DFT results

InGaSeTe in No. 160 by PBE+D3(BJ) -> formation energy from the elements -0.3 eV atom⁻¹
Ga3Al3N4As2 in No. 25, -1% uniaxial strain parallel to [010] by MS2 -> D(E) averaged from about 0.4 eV below to about 0.4 eV above EF 0.109 states/eV per atom
PbSnO2S in No. 123, pressurized to 3 GPa by r2SCAN+rVV10 -> calculated energy band gap 0.0 eV
ordered TiSi0.5Ge0.5 in No. 12 by r2SCAN+rVV10 -> D(E) averaged from about 0.2 eV below to about 0.2 eV above EF 0.484 states/eV per atom
Os4AlGaO8 in F-43m by DFT (PBEsol) -> volumetric mass density 10.62 g cm⁻³, average nearest-neighbour interatomic distance 1.929 Å, lattice constant a 8.511 Å, mean bond length between the Os site and its 6 nearest neighbours 2.117 Å
GaAl2P3 in No. 119 by DFT (PBEsol) -> average volume per atom 20 Å³ per atom
TiRuO4 in Pmn21, -2.25% uniaxial strain along [001] by DFT (PBE) -> highest spin magnetic moment among all atomic sites 0.123 μB
hexagonal Laves phase ScFe2, +2% equibiaxial strain in (0001), other strain components zero by DFT-LDA -> net magnetic moment μ 0.8 μB/atom; vs experiment: unstrained ScFe2 (P63/mmc): net moment 0.967 μB/atom (at 4.2 K, by magnetometry)
SrLaC12 in No. 123 by DFT-LDA (remark: doubtful: it includes the strain energy of another functional's geometry) -> formation energy from the elements 1.6 eV atom⁻¹
Mg3CdZn2Te6 in P3m1 by MS2 (remark: doubtful: it includes the strain energy of another functional's geometry) -> formation energy from the elements -0.6 eV atom⁻¹
simple cubic antimony, pressurized to 1.5 GPa by DFT (PBEsol) -> lattice constant a 3.039 Å, volumetric mass density 7.201 g cm⁻³, average nearest-neighbour interatomic distance 3.039 Å, minimum first-shell distance around Sb 3.039 Å, longest Sb bond length in the first coordination shell 3.039 Å, relative change in volume ΔV/V0 -2.334 %; vs experiment: Sb (Pm-3m) at ambient pressure: a = 3.16 Å (diffraction); Sb (R-3m) at ambient pressure: density 6.6 g/cm³ (specific gravity)
parkerite-type Pd3Bi2Se2, +1% (100) biaxial strain by DFT-LDA -> D(E) averaged from about 0.4 eV below to about 0.4 eV above EF 0.346 states/eV per atom, strain energy 0.914 meV atom⁻¹, mean in-plane stress σ∥ (positive = tensile) 0.761 GPa